First-principles data

- CdSnTeO6 [P312]: HSEsol calculated band gap 3.35 eV
- Al5As3Se3 [Pmm2]: HSE06 calculated band gap 2.07 eV
- tetradymite-type Bi2Te2Se [R-3m]: HSE06 calculated band gap 0.56 eV [experiment: band gap 0.3 eV]
- Na5Nd4Ge4O16F [I-4]: DD-r2SCANH (remark: 4f levels left out) calculated band gap 7.39 eV
- VBO4 [I-4]: HSE06 calculated band gap 4.55 eV
- inverse perovskite Ba3PbO: r²SCAN calculated band gap 0.00 eV
- RbCu3Se2 [C2/m]: HSE06 calculated band gap 1.10 eV
- orthorhombic GeS [Pnma]: HSE06 calculated band gap 1.71 eV [experiment: band gap 1.69 eV (orthorhombic layered, 80 K, optical absorption)]
- Ac5Sn4 [Cmce]: r²SCAN calculated band gap 0.00 eV
- AuScS2 [R-3m]: HSE06 calculated band gap 2.21 eV
- Ga4GeSb2Te [I-42m]: DD-r2SCANH with spin-orbit coupling calculated band gap 0.57 eV
- hexagonal Dy(OH)3 [P63/m]: r2SCANh (remark: 4f levels left out) calculated band gap 5.27 eV
- enargite-type copper selenophosphate: HSE06 calculated band gap 1.07 eV [experiment: band gap 1.35 eV (optical band gap)]
- HoBiS3 [Pnma]: HSE06 (remark: 4f levels left out) calculated band gap 2.33 eV
- Pb3SnTe4 [R3m]: HSE06 (remark: without spin-orbit coupling) calculated band gap 0.40 eV
- TiRh2 [Cmmm]: r²SCAN calculated band gap 0.00 eV
- Cd3AsI2Cl [Pm]: HSE06 calculated band gap 1.72 eV
- La4PtSe3 [Cmmm]: HSE06 calculated band gap 0.00 eV
- PbGeO3 [R-3]: an optimally tuned hybrid with spin-orbit coupling calculated band gap 4.48 eV [experiment: PbGeO3 (phase not stated): optical gap 3.94 eV (powder, nanostructure, flower-like microstructures of nanorods 100-300 nm wide, optical absorption edge)]
- disilicon tritelluride [P-31m]: HSE06 calculated band gap 0.00 eV [experiment: Si2Te3 (hexagonal, P-31c): band gap 1.89 eV]
- Cd4TeS3 [I-42m]: DD-RSH-CAM with spin-orbit coupling calculated band gap 2.15 eV
- K2Sb4O11 [C2/m]: HSE06 calculated band gap 3.96 eV
- double perovskite La2MgGeO6: HSE06 calculated band gap 6.00 eV
- Al2TeSe2 [Cc]: HSE06 calculated band gap 1.89 eV
- CdIn2GeN4 [I-42m], start: r²SCAN: GW (G0W0@r2SCAN) calculated band gap 1.04 eV
- HgTeSe2 [P42/ncm]: HSE06 (remark: without spin-orbit coupling) calculated band gap 0.00 eV
- KAu3Cd4 [P4/mmm]: r²SCAN calculated band gap 0.00 eV
- orthorhombic LaGaO3 [Pnma]: HSE06 calculated band gap 5.51 eV [experiment: band gap 4.4 eV]
- Ag3SnP7 [P21/m]: HSE06 calculated band gap 1.09 eV
- Na4GaAl2Si3O12Cl [Cc]: HSE06 calculated band gap 6.34 eV
- Cs2HfO3 [Cmcm]: r²SCAN calculated band gap 4.56 eV
- barium disulfide [C2/c]: HSE06 calculated band gap 2.60 eV [experiment: BaS2 (C2/c): band gap 2.72 eV (nanostructure, diffuse reflectance)]